[PBE+D3(BJ)] AlGa₃N₄ (aluminum gallium nitride) (Imm2, orthorhombic) (remark: doubtful): hole effective mass mh* harmonically averaged over directions = 1.677 m_e
[GGA-PBEsol] La₂NiMnS₆ (lanthanum nickel manganese sulfide) (Fm3̄m, cubic), at 2.5 GPa: DOS near EF (about ±0.2 eV) = 0.327 states/eV per atom, spin polarization near the Fermi level = -12.67 %, maximum local spin moment = 2.833 μB
[GGA-PBEsol] BaTaTe3 (P63/mmc): lattice parameter along the a axis = 7.673 Å, c-axis lattice parameter = 6.093 Å, crystal density = 7.495 g cm⁻³, average nearest-neighbor distance = 2.980 Å
[rigid-ion Morse (force field)] Ba₂ZrTiO₆ (barium zirconium titanium oxide) (Amm2, orthorhombic) (remark: doubtful): volume = 13.9 A^3/atom
[GGA-PBEsol] La₂FeAlO₆ (lanthanum iron aluminum oxide) (Fm3̄m, cubic), at 5 GPa: maximum local spin moment = 0.870 μB
[GGA-PBEsol] Mg₂Zn₂STe₃ (Pm, monoclinic): hole effective mass mh* harmonically averaged over directions = 0.297 m_e
[GGA-PBE] Y₂ScInN₄ (yttrium scandium indium nitride) (C2/m, monoclinic), +1% biaxial strain in the (100) plane: lattice parameter along the a axis = 10.99 Å, b lattice parameter = 3.416 Å, c-axis lattice parameter = 5.930 Å, crystal density = 5.959 g cm⁻³, average nearest-neighbor distance = 2.357 Å, shortest N–X distance (X in the first shell) = 2.334 Å
[CHGNet 0.3.0 (machine-learned potential)] Al₅GaAs₄Sb₂ (P1, triclinic), -2% biaxial strain in the (100) plane: volume = 25.1 A^3/atom
[GGA-PBEsol] CuGa2GeN4 (P-6m2), on the lattice of CuGa2SiN4: average nearest-neighbor distance = 1.882 Å, mean bond length between the Ge site and its 5 nearest neighbours = 1.933 Å
[GGA-PBEsol] rutile-type nickelous fluoride: bulk elastic modulus = 127 GPa; vs observed: bulk modulus 119 GPa
[GGA-PBEsol] HfSiW₂O₁₀ (Pmm2, orthorhombic): volume = 12.4 A^3/atom
[GGA-PBE] Cd₄S₃Te (Amm2, orthorhombic), +1% biaxial strain in the (010) plane (remark: doubtful: the gap is so narrow that the bands may be inverted): electron effective mass m* = 0.08 m_e